Simulation summary

Task: estimate the DFT-PBEsol result for InAl3S4Se2 (Cm).
Answer: static k value 7.9

Task: estimate the DFT-r2SCAN result for PdSrO3 (C2/m) (+2% biaxial strain in (010), no Poisson relaxation).
Answer: static k value 19.7

Q: What does r²SCAN+D3(BJ)-ATM give for LaAgO2 (P63/mmc)?
A: The static k value is 11.3.

Q: What does r²SCAN+D3(BJ) give for Y2CaO4 (Fd-3m)?
A: The static k value is 12.3.

Task: estimate the DFT-PBEsol result for Al2Cu2SeSTe2 (C2) (remark: doubtful).
Answer: static k value 11.1

Task: estimate the DFT-r2SCAN result for Ra2SrWO6 (C2/m).
Answer: static k value 26.9

Q: What does DFT-PBEsol give for CdMg2CaO4 (Cmmm)?
A: The static k value is 31.5.

Q: What does DFT-r2SCAN give for ZnN6 (C2) (-1.6% equibiaxial strain in (001))?
A: The static k value is 5.2.

Task: estimate the DFT-PBEsol result for ScAlO3 (P21/m).
Answer: static k value 16.5

Q: What does DFT-PBEsol give for LaKO2 (R3m)?
A: The static k value is 17.8.

Task: estimate the DFT-r2SCAN result for CaKRbH4 (I4mm).
Answer: static k value 10.8

Q: What does DFT-r2SCAN give for chalcopyrite silver gallium sulfide (I-42d) (+0.75% [001] uniaxial strain)?
A: The static k value is 9.0.
When unstrained AgGaS2 (I-42d) is measured, the static permittivity is 8.41 (average over crystal directions).

Q: What does DFT-r2SCAN give for GaInS2Te (Cc)?
A: The static k value is 8.5.

Task: estimate the DFT-PBEsol result for ZnCa2O2I2 (C2/m).
Answer: static k value 14.0

Q: What does DFT-PBEsol give for SrPb5S6 (C2/m) (remark: doubtful)?
A: The static k value is 78.2.

Task: estimate the DFT-PBEsol result for Ga5PAs4 (Imm2) (remark: doubtful).
Answer: static k value 15.2

Q: What does DFT-PBEsol give for Al2Cs2P2S (C2/m)?
A: The static k value is 10.9.

Task: estimate the DFT-r2SCAN result for InNa3I3Cl3 (P1).
Answer: static k value 9.3

Task: estimate the r²SCAN+D3(BJ) result for ScSbO4 (P21/c).
Answer: static k value 14.8

Task: estimate the DFT-PBEsol result for LuBa2SbO6 (Fm-3m).
Answer: static k value 24.3

Q: What does DFT-PBEsol give for magnesium orthosilicate (Mg2SiO4) (P-3m1) (-2.4% [1-100] uniaxial strain)?
A: The static k value is 7.8.
When unstrained Mg2SiO4 (forsterite, Pnma) is measured, the static permittivity is 6.3 (at 1 MHz).

Q: What does DFT-r2SCAN give for CdHgC4N4S4 (I-4) ([100] axis strained by +3%, remaining dimensions unchanged)?
A: The static k value is 6.6.

Q: What does DFT-PBEsol give for CaHOF (R3m) (+1.6% biaxial strain in the (0001) plane)?
A: The static k value is 5.9.

Q: What does r²SCAN+D3(BJ) give for yttrium niobate (YNbO4) (P2/c)?
A: The static k value is 16.3.